Simulation summary

davemaoite (CaSiO3) in Pm-3m (uniaxial [001] strain of +2%, laterally clamped) was studied in HSE06+BSE, where its real part of the complex refractive index at 589 nm with excitonic effects equals 1.972. Experiment gives unstrained CaSiO3 (β, wollastonite, P-1) a refractive index of 1.61. Within PET-OMAD-S (machine-learned potential), ordered PbSi1.5Ge2.5 in R3m is found to have an isotropic shear modulus μ (Hill approximation) of 21.74 GPa, an aggregate Young's modulus Y (VRH) of 57.67 GPa, an elastic stiffness coefficient c11 of 87.76 GPa, an elastic stiffness coefficient c12 of 38.01 GPa, an elastic stiffness coefficient c13 of 36.10 GPa and an elastic stiffness coefficient c33 of 104.1 GPa. Within PET-OMat-S (machine-learned potential), YRu2GeSi in I4mm is found to have an elastic stiffness coefficient c44 of 61.00 GPa, a polycrystalline Poisson's ratio ν (Hill average) of 0.297, a polycrystalline longitudinal elastic wave velocity vl of 5.556 km s⁻¹, a transverse acoustic velocity vT in polycrystalline form of 2.987 km s⁻¹ and a Debye temperature (elastic) of 383.9 K. Within rMS-RPBEl, LiK2Rb2F5 in C2/m is found to have a theoretical band gap Eg of 6.66 eV. Within DFT-HSE06, Co3IrSb4TeSe3 in R3 is found to have an average volume per atom of 18.9 A^3/atom. Within DFT-PBEsol, Rb2YScSe3S in Pm is found to have a static dielectric constant κ of 14.1. MoAgNi2 in I4/mmm was studied in LAK, where its formation energy per atom equals 0.45 eV/atom. Within DFT-r2SCAN, RbCaSbI6 in P312 ((0001) in-plane biaxial strain of +0.75%) is found to have an average volume per atom of 48.8 A^3/atom. Within DFT-r2SCAN, HfNi3Zn4 in I4/mmm is found to have a theoretical density of 9.523 g/cm³, a mean NN distance of 2.563 Å, a cell parameter a of 5.127 Å, a c of 8.175 Å and a ⟨d⟩ from the Ni site to its 12 NNs of 2.676 Å. Within DFT-PBEsol, Ba3PtO4 in I4/mmm (-1% biaxial strain in the (001) plane) is found to have an energy difference ΔE with respect to the unstrained lattice of 3.648 meV/atom and an avg. in-plane stress (+ = tension) of -3.377 GPa. Within OFR2, ordered Ba0.5Sr0.5O4 in C2 is found to have a formation energy per atom of -1.15 eV/atom. Within DFT-HSE06, Ca3SiO in Imma (-3.6% axial strain in the [010] direction) is found to have a theoretical minimum direct band gap of 0.291 eV, an energy difference ΔE with respect to the unstrained lattice of 11.28 meV/atom and a uniaxial stress (tension positive) of -5.069 GPa. Experimentally, unstrained Ca3SiO (Imma) has a band gap of 0.87 eV (powder, diffuse reflectance). Within optB86b-vdW, SrMgZn2 in R3m is found to have a density of electronic states g(E) within roughly 0.2 eV on either side of the Fermi level of 0.561 states/eV per atom and an average electron speed at the Fermi level of 5.897 10⁵ m/s. In4NAs3 in Cm was studied in optB86b-vdW (remark: doubtful: it includes the strain energy of another functional's geometry), where its formation energy per atom equals -0.04 eV/atom. Within OFR2, BaMgAs2 in P-6m2 is found to have an average volume per atom of 27.3 A^3/atom. Within DFT-HSE06, ZrVP in P-62m (remark: doubtful) is found to have a formation energy per atom of -1.33 eV/atom.